[HSE06] orthorhombic Zn₂PI [Pna2₁, no. 33], temperature: 300: highest principal lattice thermal conductivity at 300 K from the Peierls–Boltzmann equation with the HSE06 hybrid functional = 0.69 W/(m K), mean phonon thermal conductivity κ_ph at 300 K for isotopically pure material (Boltzmann transport, HSE06) = 0.64 W/(m K), Γ_4ph/Γ_total of heat-carrying modes (300 K, BTE, HSE06) = 27.4 %, thermal-conductivity-weighted median phonon mean free path at 300 K from HSE06 BTE calculations = 3.1 nm, lattice thermal conductivity along the a axis at 300 K from the Boltzmann transport equation with HSE06 = 0.64 W/(m K), lattice thermal conductivity κ_b at 300 K from HSE06 BTE calculations = 0.58 W/(m K)
[HSE06] orthorhombic calcium copper platinum oxide (CaCuPt₂O₆) [Cmmm, no. 65], temperature: 300 (remark: without scattering by spins): highest principal lattice thermal conductivity at 300 K from the Peierls–Boltzmann equation with the HSE06 hybrid functional = 70.69 W/(m K), mean phonon thermal conductivity κ_ph at 300 K for isotopically pure material (Boltzmann transport, HSE06) = 46.93 W/(m K), lattice thermal conductivity along the a axis at 300 K from the Boltzmann transport equation with HSE06 = 38.05 W/(m K), lattice thermal conductivity κ_b at 300 K from HSE06 BTE calculations = 29.14 W/(m K), lattice part of the thermal conductivity parallel to c at 300 K (Boltzmann transport theory, HSE06 hybrid DFT) = 70.69 W/(m K)
[HSE06] kappa-Al₂O₃: highest principal lattice thermal conductivity at 300 K from the Peierls–Boltzmann equation with the HSE06 hybrid functional = 10.21 W/(m K)
[HSE06] orthorhombic Th(CN₂)₂ [Fddd, no. 70], temperature: 300: highest principal lattice thermal conductivity at 300 K from the Peierls–Boltzmann equation with the HSE06 hybrid functional = 8.64 W/(m K), mean phonon thermal conductivity κ_ph at 300 K for isotopically pure material (Boltzmann transport, HSE06) = 7.82 W/(m K), Γ_4ph/Γ_total of heat-carrying modes (300 K, BTE, HSE06) = 12.5 %, thermal-conductivity-weighted median phonon mean free path at 300 K from HSE06 BTE calculations = 37.4 nm, lattice thermal conductivity along the a axis at 300 K from the Boltzmann transport equation with HSE06 = 6.38 W/(m K), lattice thermal conductivity κ_b at 300 K from HSE06 BTE calculations = 8.64 W/(m K)
[HSE06] rhombohedral sodium scandium sulfide (NaScS₂) [R3̄m, no. 166], temperature: 300: highest principal lattice thermal conductivity at 300 K from the Peierls–Boltzmann equation with the HSE06 hybrid functional = 7.59 W/(m K), mean phonon thermal conductivity κ_ph at 300 K for isotopically pure material (Boltzmann transport, HSE06) = 6.04 W/(m K), Γ_4ph/Γ_total of heat-carrying modes (300 K, BTE, HSE06) = 15.4 %, thermal-conductivity-weighted median phonon mean free path at 300 K from HSE06 BTE calculations = 12.5 nm, lattice thermal conductivity along the a axis at 300 K from the Boltzmann transport equation with HSE06 = 7.59 W/(m K), lattice thermal conductivity κ_b at 300 K from HSE06 BTE calculations = 7.59 W/(m K)
[HSE06] triclinic Cs₄BaSr₃As₄O₁₂ [P1, no. 1]: highest principal lattice thermal conductivity at 300 K from the Peierls–Boltzmann equation with the HSE06 hybrid functional = 0.67 W/(m K)
[HSE06] LaMgIO6 [P312], temperature: 300: highest principal lattice thermal conductivity at 300 K from the Peierls–Boltzmann equation with the HSE06 hybrid functional = 6.77 W/(m K), mean phonon thermal conductivity κ_ph at 300 K for isotopically pure material (Boltzmann transport, HSE06) = 6.69 W/(m K), Γ_4ph/Γ_total of heat-carrying modes (300 K, BTE, HSE06) = 3.7 %, thermal-conductivity-weighted median phonon mean free path at 300 K from HSE06 BTE calculations = 33.0 nm, lattice thermal conductivity along the a axis at 300 K from the Boltzmann transport equation with HSE06 = 6.77 W/(m K), lattice thermal conductivity κ_b at 300 K from HSE06 BTE calculations = 6.77 W/(m K)
[HSE06] rhombohedral Cr2S3 [R-3], temperature: 300 (remark: without scattering by spins): highest principal lattice thermal conductivity at 300 K from the Peierls–Boltzmann equation with the HSE06 hybrid functional = 19.06 W/(m K), mean phonon thermal conductivity κ_ph at 300 K for isotopically pure material (Boltzmann transport, HSE06) = 17.47 W/(m K), lattice thermal conductivity along the a axis at 300 K from the Boltzmann transport equation with HSE06 = 19.06 W/(m K), lattice thermal conductivity κ_b at 300 K from HSE06 BTE calculations = 19.06 W/(m K), lattice part of the thermal conductivity parallel to c at 300 K (Boltzmann transport theory, HSE06 hybrid DFT) = 13.48 W/(m K); vs expt.: Cr2S3 (phase not stated): thermal conductivity 2.43 W/(m K)
[HSE06] olivine-type BeAl₂O₄, temperature: 300, grain: 20: highest principal lattice thermal conductivity at 300 K from the Peierls–Boltzmann equation with the HSE06 hybrid functional = 34.78 W/(m K), mean phonon thermal conductivity κ_ph at 300 K for isotopically pure material (Boltzmann transport, HSE06) = 28.83 W/(m K), Γ_4ph/Γ_total of heat-carrying modes (300 K, BTE, HSE06) = 2.8 %, thermal-conductivity-weighted median phonon mean free path at 300 K from HSE06 BTE calculations = 46.9 nm, lattice thermal conductivity along the a axis at 300 K from the Boltzmann transport equation with HSE06 = 20.63 W/(m K), lattice thermal conductivity κ_b at 300 K from HSE06 BTE calculations = 30.58 W/(m K); vs expt.: thermal conductivity 23 W/(m K) (single crystal, undoped)
[HSE06] orthorhombic BiVO₄, temperature: 300: highest principal lattice thermal conductivity at 300 K from the Peierls–Boltzmann equation with the HSE06 hybrid functional = 1.57 W/(m K), mean phonon thermal conductivity κ_ph at 300 K for isotopically pure material (Boltzmann transport, HSE06) = 1.20 W/(m K), Γ_4ph/Γ_total of heat-carrying modes (300 K, BTE, HSE06) = 24.0 %, thermal-conductivity-weighted median phonon mean free path at 300 K from HSE06 BTE calculations = 0.8 nm, lattice thermal conductivity along the a axis at 300 K from the Boltzmann transport equation with HSE06 = 1.57 W/(m K), lattice thermal conductivity κ_b at 300 K from HSE06 BTE calculations = 1.36 W/(m K); vs expt.: BiVO4 (C2/c): thermal conductivity 1.74 W/(m K) (polycrystal, 96% dense, 295 K, laser flash diffusivity with DSC heat capacity)
[HSE06] Li2Ta2TeO9 [R3c], temperature: 300: highest principal lattice thermal conductivity at 300 K from the Peierls–Boltzmann equation with the HSE06 hybrid functional = 7.22 W/(m K), mean phonon thermal conductivity κ_ph at 300 K for isotopically pure material (Boltzmann transport, HSE06) = 5.34 W/(m K), Γ_4ph/Γ_total of heat-carrying modes (300 K, BTE, HSE06) = 8.0 %, thermal-conductivity-weighted median phonon mean free path at 300 K from HSE06 BTE calculations = 49.7 nm, lattice thermal conductivity along the a axis at 300 K from the Boltzmann transport equation with HSE06 = 4.38 W/(m K), lattice thermal conductivity κ_b at 300 K from HSE06 BTE calculations = 4.38 W/(m K)
[HSE06] LaZn2PN4 [I-42m]: highest principal lattice thermal conductivity at 300 K from the Peierls–Boltzmann equation with the HSE06 hybrid functional = 10.00 W/(m K)